{"formula": "Pt₂NiAg", "sg": "P4/mmm", "case": "(110) facet, 5.8 Å slab", "xc": "GGA-PBEsol", "theoretical E_gap [eV]": 0.00}
{"formula": "CoPt3Se8", "sg": "R-3m", "case": "sheet, 2 layers", "xc": "HSE06", "theoretical E_gap [eV]": 0.00}
{"formula": "TiNb4", "sg": "C2/m", "case": "(100) surface, 6.7 Å film", "xc": "WC", "theoretical E_gap [eV]": 0.00}
{"formula": "Sr₄Ti₂MoRuO₁₂", "sg": "I4/mmm", "xc": "HSE06", "theoretical E_gap [eV]": 1.29}
{"formula": "ordered PtS₁.₅Se₀.₅", "sg": "P2/m", "case": "freestanding sheet, 2L", "xc": "r²SCAN", "theoretical E_gap [eV]": 1.01}
{"formula": "HfAlC₂", "sg": "P4/mmm", "case": "(110) facet, 9.0 Å slab", "xc": "HISS", "theoretical E_gap [eV]": 0.00}
{"formula": "Ca₃Mg₂Ga₄", "sg": "C2/m", "xc": "HSE06", "theoretical E_gap [eV]": 0.00}
{"formula": "NiAlS2", "sg": "I-42d", "case": "(110) surface, 3.7 Å film", "xc": "HSEsol", "theoretical E_gap [eV]": 2.84}
{"formula": "scheelite-type ScVO₄", "sg": "I4₁/a", "xc": "HSE06", "theoretical E_gap [eV]": 4.11, "expt.": "ScVO4 (I41/amd): optical gap = 3.49 eV (77 K, lowest band of the luminescence excitation spectrum)"}
{"formula": "RuRh₃Co₂", "sg": "P3m1", "case": "(112̄0) facet, 5.3 Å slab", "xc": "HSE06", "theoretical E_gap [eV]": 0.00}
{"formula": "BeGeAs₂", "sg": "I4̄2d", "case": "(110) facet, 3.8 Å slab", "xc": "MS2", "theoretical E_gap [eV]": 1.18}
{"formula": "Pd₂Se₃", "sg": "Pbcn", "case": "(010) facet, 9.8 Å slab", "xc": "GGA-PBEsol", "theoretical E_gap [eV]": 0.00}
{"formula": "VMo", "sg": "Pmmn", "case": "(100) surface, 9.2 Å film", "xc": "GGA-PBEsol", "theoretical E_gap [eV]": 0.00}
{"formula": "BaRh₂In₅", "sg": "Immm", "xc": "HSE06", "theoretical E_gap [eV]": 0.00}
{"formula": "CdF₂", "sg": "P4₂/mnm", "case": "(110) facet, 7.2 Å slab", "xc": "HSE06", "theoretical E_gap [eV]": 4.75, "expt.": "bulk CdF2 (Fm-3m): band gap = 8.0 eV (approximate value)"}
{"formula": "CaMgCu₂P₂", "sg": "P3̄m1", "case": "(112̄0) facet, 7.9 Å slab", "xc": "HSE06", "theoretical E_gap [eV]": 0.90}